Simulation summary

| crystal | symmetry | system | method | remark | result | measured |
|---|---|---|---|---|---|---|
| In₄AlN₂P₃ | R3m, no. 160 | - | r2SCAN+SOC | - | average volume per atom 20 Å^3/atom | - |
| CaSn₃PbS₅ | Imm2, no. 44 | - | r2SCAN | - | hole effective mass mh* harmonically averaged over directions 0.173 m_e | - |
| SrBiO3 | R3 | - | r2SCAN | - | calculated density 7.056 g/cm3; nearest-neighbor distance averaged over all atoms 2.203 Å; length of lattice vector a 6.167 Å; c-axis lattice parameter 14.77 Å; average distance from Sr to its 6 nearest neighbors 2.534 Å | - |
| Hf₃TaNi₂ | Fmm2, no. 42 | - | r2SCAN | - | ΔEf -0.3 eV per atom | - |
| MgPtSi | F4̄3m, no. 216 | - | PET-OMAD-S (machine-learned potential) | - | polycrystalline longitudinal sound velocity 4.384 km/s; isotropic aggregate VS 1.832 km/s; θD^el 238.5 K | - |
| Na2CaSnSTe3 | Cm | +3% biaxial strain in the (100) plane | PBEsol | doubtful | ⟨ε∞⟩ 5.121; mean long-wavelength refractive index 2.263 | - |
| NaAsS2 | Cc | - | B1WC | - | calculated band gap 2.5 eV | NaAsS2 (P21/c): band gap = 2.23 eV |
| SOBr₂ | P2₁/m, no. 11 | - | PBEsol+D3 | doubtful: it relaxed to a cell whose proportions differ from the given one's by over 8% | me* 1.55 m_e | - |
| MoZnInF₆ | P312, no. 149 | - | r2SCAN+rVV10 | - | hole effective mass mh* harmonically averaged over directions 2.779 m_e; max. atomic spin moment ms 1.987 μB | - |
| NbFePt2 | P4/mmm | - | HSE06 | without LO-TO splitting | highest phonon wavenumber at q = 0 (without LO–TO splitting) 211 cm-1 | - |
| L12 Cu₃Ag | Pm3̄m, no. 221 | - | PET-MAD-S 1.6 (machine-learned potential) | - | lowest optical phonon frequency at Γ (imaginary shown as negative) 128.2 cm-1 | - |
| K₂AgSbO₄ | I4̄, no. 82 | +1% biaxial strain in the (001) plane | LDA | - | average volume per atom 17 Å^3/atom | - |
| Ca₂AgSi | Fm3̄m, no. 225 | - | LDA | - | lowest optical phonon frequency at Γ (imaginary shown as negative) 82.54 cm-1 | - |
| IrNi5 | Cmmm | - | PBEsol | - | lowest optical phonon frequency at Γ (imaginary shown as negative) 155.1 cm-1 | - |
| Sc₂InAlN₄ | Cmmm, no. 65 | - | PBEsol | doubtful | ⟨ε∞⟩ 10.08; mean long-wavelength refractive index 3.175 | - |
| Sr2TeI2 | P-3m1 | - | HSE06+D3 | - | length of lattice vector a 4.757 Å; c-axis lattice parameter 11.01 Å; calculated density 4.286 g/cm3; nearest-neighbor distance averaged over all atoms 3.292 Å | - |
| ScTiSnN | P3̄m1, no. 164 | - | r2SCAN | - | average volume per atom 16 Å^3/atom | - |
| rock-salt GaP | Fm3̄m, no. 225 | - | PBEsol | without LO-TO splitting | highest phonon wavenumber at q = 0 (without LO–TO splitting) 167 cm-1 | GaP (F-43m): highest zone-centre phonon = 366 cm⁻¹ (300 K, infrared reflectivity) |
| CdGa4Bi4Te | R3m | - | r2SCAN | without LO-TO splitting | highest phonon wavenumber at q = 0 (without LO–TO splitting) 192 cm-1 | - |
| BaCa4Zn | P4/mmm | - | r2SCAN | - | average DOS within approximately ±0.4 eV of the Fermi level 1.074 states/eV per atom | - |
| Ir₂CuZn₄ | Cmmm, no. 65 | - | PBEsol | - | K0 169 GPa | - |
| VAl | Cm, no. 8 | - | LDA | - | average DOS within approximately ±0.2 eV of the Fermi level 0.777 states/eV per atom | - |
| MoCu2Au2 | P-3m1 | on the lattice of MoPd2Au2 | PBEsol | without LO-TO splitting | highest phonon wavenumber at q = 0 (without LO–TO splitting) 216 cm-1 | - |
| Ca₃Li₂Zn₂P₄ | P3̄m1, no. 164 | - | HSE06 | - | ΔEf -1.0 eV per atom | - |
| K₂HgSnSe₄ | I4̄2m, no. 121 | at 1 GPa | r2SCAN+SOC | - | average volume per atom 28 Å^3/atom | K2HgSnSe4 (I-42m) at ambient pressure: volume = 28.27 Å³/atom (diffraction) |
| GaAl3N3P | Amm2 | -1.5% uniaxial strain along [010] | r2SCANh | - | calculated band gap 0.5 eV | - |
| Sb₄AlNAs₄ | I4̄, no. 82 | - | PBEsol | without LO-TO splitting | highest phonon wavenumber at q = 0 (without LO–TO splitting) 381 cm-1 | - |
| WPt₂ | Immm, no. 71 | -1.5% uniaxial strain along [100] | r2SCAN | - | average volume per atom 15 Å^3/atom | - |
| CdBeSSe | P3m1, no. 156 | - | PBEsol | - | average volume per atom 21 Å^3/atom | - |
| Cu₂HgSnSe₂Te₂ | Fmm2, no. 42 | - | LAK | - | average DOS within approximately ±0.4 eV of the Fermi level 0.136 states/eV per atom | - |
| CuAu | P3̄m1, no. 164 | - | PBEsol | - | in-plane ρλ product 7.291 10⁻¹⁶ Ω m²; product of resistivity and electron mean free path along the c direction 10.39 10⁻¹⁶ Ω m² | - |
| HfRuI₂Br₄ | C2/m, no. 12 | - | vdW-DF | - | average volume per atom 36 Å^3/atom | - |